Computed values

* C15 Al2Lu: DFT (r2SCAN) Poisson's ratio (Hill average) 0.190, longitudinal speed of sound in a polycrystal 5.306 km/s, transverse speed of sound in a polycrystal 3.281 km/s, elastic Debye temperature 403.5 K [lab value: Debye temperature 384 K (calorimetric, low-temperature heat capacity)]
* alpha-Sn: DFT-PBE Poisson's ratio (Hill average) 0.247, Vickers hardness (empirical estimate) 3.144 GPa, longitudinal speed of sound in a polycrystal 3.421 km/s, transverse speed of sound in a polycrystal 1.983 km/s, elastic Debye temperature 196.2 K [lab value: Debye temperature 210 K (gray, calorimetric, low-temperature limit); Sn (I41/amd): Poisson's ratio 0.36, Vickers hardness 0.0696 GPa (polycrystal, load 0.49 N, Vickers microhardness), longitudinal speed of sound 3320 m/s, or 3.32 km/s (298 K, rolled), transverse speed of sound 1594 m/s (293 K)]
* rock-salt ScAs (Fm-3m): BLYP Poisson's ratio (Hill average) 0.231, longitudinal speed of sound in a polycrystal 5.640 km/s, transverse speed of sound in a polycrystal 3.335 km/s, elastic Debye temperature 395.1 K
* B3 MgO: DFT-PBE Poisson's ratio (Hill average) 0.320, longitudinal speed of sound in a polycrystal 8.088 km/s, transverse speed of sound in a polycrystal 4.162 km/s, elastic Debye temperature 601.4 K [lab value: MgO (periclase, Fm-3m): Debye temperature 936 K (from elastic constants, from room-temperature mean sound velocity); MgO (phase not stated): Poisson's ratio 0.18 (zero pressure); MgO (rock salt, Fm-3m): longitudinal speed of sound 9.709 km/s (293 K, Hill average of single-crystal constants, resonance), transverse speed of sound 6.046 km/s (298 K, Hill average of single-crystal elastic constants, ultrasonic pulse)]
* ZnCd3Se4 (No. 215): DFT (r2SCAN) Poisson's ratio (Hill average) 0.352, longitudinal speed of sound in a polycrystal 3.790 km/s, transverse speed of sound in a polycrystal 1.810 km/s, elastic Debye temperature 201.8 K
* V4CN3 (No. 221), at 7.5 GPa: DFT (r2SCAN) Poisson's ratio (Hill average) 0.257, longitudinal speed of sound in a polycrystal 10.14 km/s, transverse speed of sound in a polycrystal 5.801 km/s, elastic Debye temperature 940.6 K
* cubic Laves phase PbAu2: DFT (LDA) Poisson's ratio (Hill average) 0.386, longitudinal speed of sound in a polycrystal 3.243 km/s, transverse speed of sound in a polycrystal 1.399 km/s, elastic Debye temperature 172.2 K [lab value: PbAu2 (orthorhombic distorted Laves phase, Pbcn): Debye temperature 139.6 K (single crystal, calorimetric, specific heat)]
* TiC (Fm-3m), on the lattice of VC: DFT (r2SCAN) Poisson's ratio (Hill average) 0.248, longitudinal speed of sound in a polycrystal 11.76 km/s, transverse speed of sound in a polycrystal 6.806 km/s, elastic Debye temperature 1084 K [lab value: unstrained TiC (Fm-3m): longitudinal speed of sound 10.09 km/s (ceramic, 96% dense, pulse-echo ultrasonic), transverse speed of sound 6.1 km/s (ceramic, 96% dense, pulse-echo ultrasonic), Debye temperature 916 K (single crystal); unstrained TiC (cubic, Fm-3m): Poisson's ratio 0.199 (293 K, polycrystal average from single-crystal data)]
* cubic ZrBaO3, relaxed from orthorhombic Amm2: MACE-MPA-0 (machine-learned potential) Poisson's ratio (Hill average) 0.260, longitudinal speed of sound in a polycrystal 6.654 km/s, transverse speed of sound in a polycrystal 3.789 km/s, elastic Debye temperature 503.7 K [lab value: Poisson's ratio 0.31, Debye temperature 544 K (from elastic constants, ultrasonic pulse echo)]
* Ir3CoZr4Sb4 (No. 215): DFT (LDA) Poisson's ratio (Hill average) 0.303, longitudinal speed of sound in a polycrystal 5.214 km/s, transverse speed of sound in a polycrystal 2.773 km/s, elastic Debye temperature 340.9 K
* LaB6 (No. 221): DFT (LDA) Poisson's ratio (Hill average) 0.201, longitudinal speed of sound in a polycrystal 8.691 km/s, transverse speed of sound in a polycrystal 5.319 km/s, elastic Debye temperature 815.3 K [lab value: Poisson's ratio 0.2, Debye temperature 438 K (calorimetric)]
* MgCu2-type Pd2Sr, in the CaPd2 lattice: DFT (r2SCAN) Poisson's ratio (Hill average) 0.340, longitudinal speed of sound in a polycrystal 4.647 km/s, transverse speed of sound in a polycrystal 2.289 km/s, elastic Debye temperature 287.3 K